First-principles data

| formula | symmetry | system | theory | remark | highest-frequency Γ mode without LO–TO splitting [cm-1] | experimental value |
|---|---|---|---|---|---|---|
| 9R-BaRuO3 | R-3m | +1.6% uniaxial strain along [0001] | PET-MAD-S 1.6 (machine-learned potential) | without LO-TO splitting | 606 | unstrained BaRuO3 (9-layer polytype, R-3m): highest zone-centre phonon = 625 cm⁻¹ (single crystal, 300 K, Raman scattering) |